First-principles data

trigonal MoSi2C3 (space group P3m1, trigonal) ((0001) plane strained biaxially by +0.5%) was studied in WC, where its average volume per atom equals 11.4 A^3/atom. Within MACE-MPA-0 (machine-learned potential), tetragonal Hf3GeO8 (space group P4/mmm, tetragonal) is found to have an average volume per atom of 10.5 A^3/atom. orthorhombic CuMgPCl (space group Pmm2, orthorhombic) (under an applied pressure of 6 GPa) was studied in DFT-LDA, where its average volume per atom equals 18.4 A^3/atom. tetragonal Pb2Zn (space group I4/mcm, tetragonal) was studied in PET-OMAD-S (machine-learned potential), where its average volume per atom equals 24.9 A^3/atom. rhombohedral Sn4Fe3Ru (space group R3, rhombohedral) was studied in GGA-PBEsol, where its average volume per atom equals 16.0 A^3/atom. Sr5CaSnGeO2 (space group Amm2) was studied in MACE-MPA-0 (machine-learned potential), where its average volume per atom equals 25.9 A^3/atom. hexagonal Mg2Li (space group P63/mmc, hexagonal) (uniaxially strained by -1% along [0001]) was studied in MEAM (force field), where its average volume per atom equals 21.5 A^3/atom. Within GGA-PBE, Hg4Sn2S5Te (space group P3m1) (at 0.5 GPa) is found to have an average volume per atom of 23.5 A^3/atom. cubic CdS (space group F-43m, cubic) (under an applied pressure of 2 GPa) was studied in r2SCAN+D3(BJ), where its average volume per atom equals 24.2 A^3/atom. Measurements on CdS (F-43m) at ambient pressure find a volume of 24.81 Å³/atom (diffraction). tetragonal SnCdCu2O4 (space group P4mm, tetragonal) was studied in rev-vdW-DF2, where its average volume per atom equals 14.1 A^3/atom. Within MACE-MPA-0 (machine-learned potential), rhombohedral Al3BiO6 (space group R3, rhombohedral) is found to have an average volume per atom of 10.3 A^3/atom. Within PET-OMAD-S (machine-learned potential), A15 AlMo3 ((001) plane strained biaxially by -2.4%) is found to have an average volume per atom of 14.3 A^3/atom. monoclinic ZnBe3O3Se (space group Pm, monoclinic) (uniaxially strained by +0.75% along [100]) was studied in SevenNet-0+D3(BJ) (machine-learned potential), where its average volume per atom equals 11.1 A^3/atom. orthorhombic TiZrGe2 (space group Pmmn, orthorhombic) (under an applied pressure of 3 GPa) was studied in PET-OMat-S (machine-learned potential), where its average volume per atom equals 17.4 A^3/atom. Within PET-OMat-S (machine-learned potential), C15 Rh2Ca (under an applied pressure of 2.5 GPa) is found to have an average volume per atom of 17.7 A^3/atom. trigonal Zn4S2SeTe (space group P3m1, trigonal) was studied in GGA-PBEsol, where its average volume per atom equals 22.0 A^3/atom. orthorhombic LiMgP (space group Pnma, orthorhombic) was studied in MACE-MPA-0 (machine-learned potential), where its average volume per atom equals 16.1 A^3/atom. In4GaP5 (space group Imm2) (-2.4% uniaxial strain along [001]) was studied in GGA-PBEsol, where its average volume per atom equals 24.1 A^3/atom. Within Tersoff (force field), Ge9Si5 (space group R3m) is found to have an average volume per atom of 21.7 A^3/atom. orthorhombic Cu2HfZr (space group Pmma, orthorhombic) (under an applied pressure of 4 GPa) was studied in GGA-PBE, where its average volume per atom equals 16.9 A^3/atom. Within PET-OMAD-S (machine-learned potential), GeTeSe4 (space group Cmmm) (at 1.5 GPa) (remark: doubtful: it relaxed to a cell whose proportions differ from the given one's by over 8%) is found to have an average volume per atom of 25.5 A^3/atom. Within PET-OMat-S+D3(BJ) (machine-learned potential), rhombohedral AlGa4P2As3 (space group R3m, rhombohedral) is found to have an average volume per atom of 21.8 A^3/atom. rhombohedral Re2PbO6 (space group R-3m, rhombohedral) (uniaxially strained by -1.2% along [0001]) was studied in PET-MAD-S 1.6 (machine-learned potential), where its average volume per atom equals 12.7 A^3/atom. rhombohedral CoAg2O2 (space group R-3m, rhombohedral) was studied in GGA-PBE, where its average volume per atom equals 12.2 A^3/atom. orthorhombic AlCu6Ge (space group Pmm2, orthorhombic) ((100) plane strained biaxially by -1%) was studied in SevenNet-l3i5 (machine-learned potential), where its average volume per atom equals 12.5 A^3/atom. Dy2CoSi2 (space group C2/m) was studied in GGA-PBE, where its average volume per atom equals 18.8 A^3/atom. In the lab, Dy2CoSi2 (C2/m) shows a volume of 18.75 Å³/atom (diffraction). InSb was studied in DFT-LDA, where its average volume per atom equals 33.7 A^3/atom. Measurements on it find a volume of 34.12 Å³/atom (diffraction). L12 AgCu3 ((001) plane strained biaxially by +1%) was studied in r²SCAN, where its average volume per atom equals 13.0 A^3/atom. Mg3Sb2 (space group P-3m1) was studied in PW91, where its average volume per atom equals 26.9 A^3/atom. When it is measured, the volume is 26.18 Å³/atom (diffraction). orthorhombic CoFeSb2O8 (space group Imm2, orthorhombic) was studied in PBE+U, where its average volume per atom equals 11.3 A^3/atom. Within SevenNet-0+D3(BJ) (machine-learned potential), RbKMnF4 (space group I4mm) (+1.5% biaxial strain in the (100) plane) is found to have an average volume per atom of 17.9 A^3/atom. trigonal GaSc2N3 (space group P-3m1, trigonal) ((0001) plane strained biaxially by -0.5%) was studied in GGA-PBEsol, where its average volume per atom equals 10.5 A^3/atom.